First-principles data

Nb2O2IBr3 [P1], +2% uniaxial deformation along [010] by CHGNet 0.3.0+D3(BJ) (machine-learned potential) -> lowest zone-centre optic mode frequency (negative when imaginary) -26.56 1/cm
marcasite-type ruthenium dinitride, +3% uniaxial deformation along [001] by DFT-r2SCAN -> unit-cell edge length a 4.024 angstrom, unit-cell edge length b 4.884 angstrom, cell length c 2.792 angstrom, ρ_calc 7.814 g cm⁻³, average nearest-neighbor distance ⟨dNN⟩ 1.573 angstrom, minimum first-shell distance around N 1.329 angstrom; vs measured: RuN2 (Pnnm): a = 4.073, b = 4.888, c = 2.707 Å (on the paper's own axes)